LDA run on Co11NiRu2Zn2 in I4/mmm, +2% (001) biaxial strain finished: net spin moment = 0.64 Bohr magnetons per atom
r2SCAN run on KSe2Ti in C2/c finished: net spin moment = 0.25 Bohr magnetons per atom
AM05 run on CFe2NiZn in P4/mmm, spin spiral, turn angle 120° finished: net spin moment = 0.00 Bohr magnetons per atom
r2SCAN run on CoAu2PdIn in P3m1 finished: net spin moment = 0.34 Bohr magnetons per atom
rSCAN run on Ni7Sb in Fm-3m finished: net spin moment = 0.39 Bohr magnetons per atom
PBEsol+SOC run on FeMnMoZn in F-43m, -1.5% (001) biaxial strain finished: net spin moment = 0.22 Bohr magnetons per atom
HSE06 run on Co6Ni2Pt in P-3m1 (remark: doubtful: the run may have ended in a false, metastable or unconverged electronic or spin state) finished: net spin moment = 1.53 Bohr magnetons per atom
LDA (VWN) run on CoFe in R-3m, in the unit cell of FePt finished: net spin moment = 2.20 Bohr magnetons per atom; vs measured: CoFe (Pm-3m): net moment 2.42 μB/atom (at room temperature, by vibrating sample magnetometry, on an annealed powder)
r2SCAN run on BFe6Si2 in P-62m, +3% (0001) biaxial strain finished: net spin moment = 1.49 Bohr magnetons per atom
HSE06 run on CuFe3Pt4 in P4/mmm finished: net spin moment = 1.41 Bohr magnetons per atom
r2SCAN+rVV10 run on CrS4Zn2 in Ama2 finished: net spin moment = 0.29 Bohr magnetons per atom
TASK run on RhCo4 in I4/m finished: net spin moment = 1.70 Bohr magnetons per atom
LDA run on CuAl2GeO6 in P-3m1 finished: net spin moment = 0.00 Bohr magnetons per atom
r2SCAN run on CoNi3 in I4/mmm finished: net spin moment = 1.01 Bohr magnetons per atom; vs measured: Co0.25Ni0.75 (alloy, Fm-3m): saturation moment per atom 0.89 μB
HSE06 run on NpOs2Si2 in I4/mmm finished: net spin moment = 0.76 Bohr magnetons per atom
LAK run on CsVAs2O7 in C2, +4.5% biaxial strain in the (010) plane finished: net spin moment = 0.18 Bohr magnetons per atom
LDA run on Fe3Ir in P4/mmm, +1.2% (001) biaxial strain finished: net spin moment = 2.11 Bohr magnetons per atom
PBEsol run on Al8CoNi4Ti in P2/m finished: net spin moment = 0.07 Bohr magnetons per atom
N12 run on Al5CoFe4 in P4/mmm finished: net spin moment = 0.22 Bohr magnetons per atom
rev-vdW-DF2+SOC run on CuMn2Ni5 in I4/mmm finished: net spin moment = 1.10 Bohr magnetons per atom
v2-sregTM run on CrPt2Al in P4/mmm, on the lattice of CrPt2Ga finished: net spin moment = 0.00 Bohr magnetons per atom
AM05 run on Ag2CuFeO8Sb2 in P-4 finished: net spin moment = 0.35 Bohr magnetons per atom
r2SCAN run on K4NiO4 in C2/m, on the lattice of Rb4NiO4 finished: net spin moment = 0.22 Bohr magnetons per atom
BEEF-vdW run on Sc6CoNi in Pmmm, +2.4% uniaxial strain along [010] finished: net spin moment = 0.01 Bohr magnetons per atom